| compound | space group | case | functional | result | lab value |
|---|---|---|---|---|---|
| BeLiP | R-3m, No. 166 | - | PBEsol+D3(BJ) | calculated lowest direct bandgap 2.102 eV | - |
| ordered Mg0.5Cd0.5Te | P-4m2, No. 115 | biaxial ε∥ = +2.4%, (001) plane | HSE | calculated lowest direct bandgap 2.155 eV; total energy per atom referenced to zero strain 4.470 meV atom⁻¹; mean in-plane stress (negative in compression) 0.904 GPa | - |
| AlScYN3 | P3m1, No. 156 | +1.6% uniaxial deformation along [1-100] | TASK | calculated lowest direct bandgap 2.369 eV | - |
| PbCaF6 | Fm-3m, No. 225 | pressurized to 8 GPa | HSE | calculated lowest direct bandgap 6.672 eV | - |
| Al4CO4 | Cmc21, No. 36 | +1% uniaxial deformation along [010] | HSE | calculated lowest direct bandgap 5.344 eV | - |
| ordered Sr2AsBr0.5I0.5 | R-3m, No. 166 | - | r²SCAN+SOC | calculated lowest direct bandgap 1.902 eV | - |
| Cu2Cd2Ca3As4 | P-3m1, No. 164 | - | HSE | calculated lowest direct bandgap 0.945 eV | - |
| F | P63/m | - | GW (G₀W₀@PBEsol) | calculated lowest direct bandgap 11.12 eV | - |
| Zn2BeHgS2Se2 | P2, No. 3 | - | DD-RSH-CAM | calculated lowest direct bandgap 2.488 eV | - |
| galena (PbS) | - | under uniaxial strain of +3% in the [110] direction, other dimensions fixed | HSEsol | calculated lowest direct bandgap 0.788 eV | unstrained PbS (rocksalt, Fm-3m): smallest direct gap 0.41 eV (300 K, direct) |
| ordered Ca0.8Ba0.2Te | I4/mmm, No. 139 | - | DD-RSH-CAM | calculated lowest direct bandgap 2.553 eV | - |
| Cd2MgSeTe2 | Cm, No. 8 | pressurized to 2 GPa | evGW0@PBEsol | calculated lowest direct bandgap 2.061 eV | - |
| SrMg2H6 | P4/mmm | - | HSE | calculated lowest direct bandgap 3.774 eV; hole eff. mass (directional harmonic avg.) 0.597 m_0; Hill-averaged shear modulus GH 25.55 GPa; aggregate Young's modulus Y (VRH) 64.09 GPa; elastic stiffness coefficient c11 84.63 GPa; elastic stiffness coefficient c12 8.88 GPa | - |
| NaLi2BiCl6 | R3 | - | DD-RSH-CAM | calculated lowest direct bandgap 6.399 eV | - |
| ordered Mg0.5Cd0.5S0.5Se0.5 | P3m1, No. 156 | - | HSE | calculated lowest direct bandgap 2.402 eV | - |
| In2Al3N5 | R3m | at 10 GPa | GW (G₀W₀@HSE06) | calculated lowest direct bandgap 2.687 eV | - |
| lonsdaleite Si | - | +1% uniaxial deformation along [0001] | HSE12 | calculated lowest direct bandgap 2.135 eV; total energy per atom referenced to zero strain 1.339 meV atom⁻¹; uniaxial stress σ (positive in tension) 2.188 GPa | unstrained Si (Fd-3m): smallest direct gap 3.4 eV (298 K, at Γ) |
| Ga2In5Sb3As4 | R3m, No. 160 | - | r²SCAN50 | calculated lowest direct bandgap 1.411 eV | - |
| AlBNP | Pmc21, No. 26 | biaxial ε∥ = -1.5%, (100) plane | GW (G₀W₀@r²SCAN) | calculated lowest direct bandgap 1.892 eV | - |
| MgAuGaSe3 | Cm | on the lattice of MgAgGaSe3 | HSE | calculated lowest direct bandgap 0.759 eV | - |
| CaK2H3F | Immm, No. 71 | biaxially strained by +1% in the (001) plane, cell otherwise fixed | HSE | calculated lowest direct bandgap 4.507 eV; total energy per atom referenced to zero strain 0.857 meV atom⁻¹; mean in-plane stress (negative in compression) 0.683 GPa | - |
| Mg3BaSe4 | P63/mmc, No. 194 | - | GLLB-SC | calculated lowest direct bandgap 3.430 eV | - |
| Bi3AsSe6 | R3m | +2% biaxial strain in the (0001) plane, other dimensions held | AK13 | calculated lowest direct bandgap 0.667 eV | - |
| Au2HgSiS3Te | Cm | +1.5% biaxial strain in the (001) plane | HSE | calculated lowest direct bandgap 1.106 eV; total energy per atom referenced to zero strain 1.497 meV atom⁻¹; mean in-plane stress (negative in compression) 0.550 GPa | - |
| AgCuB2S4 | I-4, No. 82 | biaxial ε∥ = +1.2%, (100) plane | HSE | calculated lowest direct bandgap 3.108 eV; total energy per atom referenced to zero strain 2.029 meV atom⁻¹; mean in-plane stress (negative in compression) 1.774 GPa | - |
| TaAlBa2O6 | P4/mmm, No. 123 | - | HSE | calculated lowest direct bandgap 2.603 eV | - |
| ordered Ga0.25Sc0.25In0.5N | Cmmm, No. 65 | - | GGA-PBEsol | calculated lowest direct bandgap 0.851 eV | - |
| AlBN2 | Pc, No. 7 | +1% uniaxial deformation along [001] | DFT-LDA | calculated lowest direct bandgap 3.054 eV | - |
| PbSbO2I | I4mm, No. 107 | - | HSE | calculated lowest direct bandgap 2.465 eV | PbSbO2I (alloy, I4/mmm): band gap 2.48 eV (UV/Vis diffuse reflectance) |
| B3N2P | I-4m2 | at 10 GPa | GGA-PBEsol | calculated lowest direct bandgap 1.391 eV | - |
| NiAs-type MgTe | - | - | HISS+SOC | calculated lowest direct bandgap 2.948 eV | MgTe (F-43m): band gap 3.67 eV (2 K) |
| ordered Ga0.25In0.5Al0.25N | Cmmm, No. 65 | lattice fixed to that of ScIn2AlN4 | TASK | calculated lowest direct bandgap 1.453 eV | - |